First-principles data

We ran DFT (LDA) on Fe2Co3Ga (space group P-3m1) and found that its theoretical bandgap is 0.0 eV.

When Au6InO8 (space group Fm-3m) is calculated with WC, the theoretical bandgap is 0.0 eV.

When TiNbSi4 (space group F222) (-1.2% [010] uniaxial strain) is calculated with DFT-r2SCAN, the theoretical bandgap is 0.0 eV.

When montroydite (HgO) (space group Pnma) (-1.5% uniaxial strain along [100]) is calculated with r2SCAN+D3(BJ), the theoretical bandgap is 1.4 eV. In the lab, unstrained HgO (montroydite, Pnma) shows a band gap of 1.9 eV.

When UGeSe (space group I4/mmm) (+0.5% [001] uniaxial strain) is calculated with DFT-PBEsol, the theoretical bandgap is 0.0 eV.

We ran DFT-HSE06 on RuIn3 (space group P42/mnm) (+0.75% biaxial strain in the (110) plane) and found that its theoretical bandgap is 0.6 eV.

When C7H9NO2S (space group P1) is calculated with r2SCAN+rVV10, the theoretical bandgap is 4.4 eV.

When FeSn2 (space group Fddd) (ferromagnetic configuration) is calculated with DFT-HSE06, the theoretical bandgap is 0.0 eV.

We ran rVV10 on C6H6N2O2 (space group Pna21) and found that its theoretical bandgap is 2.5 eV.

When Sr3SnGe5P6 (space group Cm) is calculated with DFT (LDA) (remark: doubtful: the gap is so narrow that the bands may be crossed or inverted), the theoretical bandgap is 0.0 eV.

We ran DFT-PBEsol on YCoGa5 (space group P4/mmm) (+1.5% biaxial strain in the (001) plane) and found that its theoretical bandgap is 0.0 eV. Experimentally, unstrained YCoGa5 (P4/mmm) has a band gap of 0 eV (a metal, no gap).

We ran DFT-HSE06 on Nb4Li3 (space group P6/mmm) and found that its theoretical bandgap is 0.0 eV.

When C7H10O5 (space group P21) (under 0.5 GPa) is calculated with DD-RSH-CAM, the theoretical bandgap is 9.5 eV.

We ran HISS on WCo4Al5 (space group P4/mmm) and found that its theoretical bandgap is 0.0 eV.

When HfTaNb2Ni4Si8 (space group I4mm) (ferromagnetic configuration) is calculated with DFT-PBEsol, the theoretical bandgap is 0.0 eV.

We ran DFT-HSE06 on Te2SeSO8 (space group Cm) (-2.4% uniaxial strain along [100], other dimensions held) and found that its theoretical bandgap is 4.2 eV.

When PbGe2Cl6 (space group C2/m) (-3% uniaxial strain along [100], other dimensions held) is calculated with r2SCAN+rVV10, the theoretical bandgap is 3.1 eV.

We ran PBEsol+U on K2NaUF6 (space group Fm-3m) (remark: doubtful) and found that its theoretical bandgap is 0.0 eV.

When L10 FeNi (space group P4/mmm) is calculated with DFT-HSE06, the theoretical bandgap is 0.0 eV.

We ran DFT-r2SCAN on PbCu2SiTe4 (space group I222) (same cell size and shape as BaCu2SiTe4) and found that its theoretical bandgap is 0.6 eV.

When Hf3ZrO8 (space group P-4m2) is calculated with GW (G₀W₀@PBE), the theoretical bandgap is 6.1 eV.

When BaLuCuS2Se (space group Cmcm) (same cell size and shape as BaLaCuS2Se) is calculated with DFT-HSE06, the theoretical bandgap is 2.2 eV.

We ran MS0 on Ag2GeSSe2 (space group Cmc21) ((001) in-plane biaxial strain of -1.2%) and found that its theoretical bandgap is 0.4 eV.

When ordered Si0.5Ge0.25Sn0.25 (space group P2/m) ((010) in-plane biaxial strain of +1.5%) is calculated with DFT-PBEsol, the theoretical bandgap is 0.0 eV.